{"compound": "copper (Cu)", "method": "PBEsol", "volume per atom [Å³ per atom]": 11.2, "expt.": "volume 11.81 Å³/atom (diffraction)"}
{"compound": "silicon carbide (SiC)", "space_group": "P-6m2, No. 187", "method": "r2SCAN", "volume per atom [Å³ per atom]": 9.0, "expt.": "SiC (R3m): volume 10.34 Å³/atom (diffraction)"}
{"compound": "dipotassium oxide (K2O)", "space_group": "Fm-3m, No. 225", "method": "LDA", "volume per atom [Å³ per atom]": 19.7, "expt.": "volume 22.22 Å³/atom (diffraction)"}
{"compound": "Si3C2Ge", "space_group": "Cm, No. 8", "system": "+1.5% equibiaxial strain in (001)", "method": "PET-MAD-S 1.6 (machine-learned potential)", "volume per atom [Å³ per atom]": 13.5}
{"compound": "Co3NiSi8", "space_group": "Cmmm, No. 65", "system": "uniaxially strained by +3% along [100]", "method": "GFN1-xTB (tight binding)", "volume per atom [Å³ per atom]": 14.0}
{"compound": "Mn2NiZnAl4", "space_group": "Pmmm, No. 47", "system": "-4.5% equibiaxial strain in (001)", "method": "PBE", "volume per atom [Å³ per atom]": 13.1}
{"compound": "ZnHgS2", "space_group": "R-3m", "method": "MACE-MPA-0 (machine-learned potential)", "volume per atom [Å³ per atom]": 19.3}
{"compound": "Sn2LaTaO6", "space_group": "R-3, No. 148", "method": "MACE-MPA-0+D3(BJ) (machine-learned potential)", "volume per atom [Å³ per atom]": 15.5}